According to r2SCAN+rVV10, CsRbSn<sub>2</sub>Cl<sub>6</sub> (C2/c) has a theoretical smallest direct gap of 3.29 eV and a theoretical band gap including spin-orbit coupling of 3.23 eV.

Experimentally, Ta2O5 (Amm2) has a band gap of 4.0 eV (powder, diffuse reflectance). Experimentally, Ta2O5 (phase not stated) has a band gap of 3.9 eV. According to GW (G0W0 from r2SCAN), ditantalum pentoxide (Ta<sub>2</sub>O<sub>5</sub>) (C2/m) has a theoretical smallest direct gap of 5.04 eV, a QP weight at the VBM of 0.75, a quasiparticle weight at the conduction band minimum of 0.81, a theoretical band gap including spin-orbit coupling of 4.17 eV and a theoretical direct band gap with SOC of 5.00 eV.

At the HSE06 level, Sr<sub>3</sub>Rh<sub>2</sub>O<sub>6</sub> (R-3c) shows a theoretical smallest direct gap of 2.56 eV and a theoretical band gap including spin-orbit coupling of 2.48 eV.

According to HSE06, C<sub>14</sub>H<sub>10</sub>ClNO<sub>2</sub> (Cc) has a theoretical smallest direct gap of 3.87 eV and a theoretical band gap including spin-orbit coupling of 3.84 eV.

According to HSE06, Ca2SnSe4 (Cmmm) has a theoretical smallest direct gap of 1.19 eV, a theoretical band gap including spin-orbit coupling of 1.10 eV and a theoretical direct band gap with SOC of 1.10 eV.

At the HSE06 level, Cs<sub>3</sub>PaCl<sub>8</sub> (I-42m) shows a theoretical smallest direct gap of 3.13 eV, a theoretical band gap including spin-orbit coupling of 2.88 eV and a theoretical direct band gap with SOC of 2.88 eV.

According to HSE06, C<sub>8</sub>H<sub>6</sub>O<sub>2</sub>N<sub>2</sub>S<sub>4</sub> (P-1) has a theoretical smallest direct gap of 1.86 eV and a theoretical band gap including spin-orbit coupling of 1.80 eV.

According to HSE06, RbNa2GaI4 (P2/m) has a theoretical smallest direct gap of 3.71 eV, a theoretical band gap including spin-orbit coupling of 3.53 eV and a theoretical direct band gap with SOC of 3.59 eV.

At the r²SCAN level, Cd<sub>2</sub>PdO<sub>4</sub> (Pbam) shows a theoretical smallest direct gap of 1.01 eV.

According to HSE06, BaPbP2O7 (Pnma) has a theoretical smallest direct gap of 6.23 eV, a theoretical band gap including spin-orbit coupling of 5.49 eV and a theoretical direct band gap with SOC of 5.58 eV.

At the HSE06 level, C<sub>8</sub>H<sub>17</sub>N<sub>5</sub>O<sub>5</sub>Zn (C2) shows a theoretical smallest direct gap of 6.09 eV and a theoretical band gap including spin-orbit coupling of 6.06 eV.

At the HSE06 level, C<sub>5</sub>H<sub>6</sub>MnN<sub>8</sub> (Fdd2) shows a theoretical smallest direct gap of 2.21 eV.

According to HSE06, Pb<sub>3</sub>SnBr<sub>6</sub>Cl<sub>2</sub> (C2/m) has a theoretical smallest direct gap of 3.00 eV, a theoretical band gap including spin-orbit coupling of 2.15 eV and a theoretical direct band gap with SOC of 2.34 eV.

At the HSE06 level, K<sub>2</sub>Co<sub>3</sub>Se<sub>4</sub> (Fmmm) shows a theoretical smallest direct gap of 2.19 eV.

At the r²SCAN level, Li<sub>5</sub>InCl<sub>8</sub> (F-43m) shows a theoretical smallest direct gap of 3.04 eV.

According to HSE06, Na<sub>2</sub>CuBr<sub>4</sub> (C2/m) has a theoretical smallest direct gap of 2.41 eV.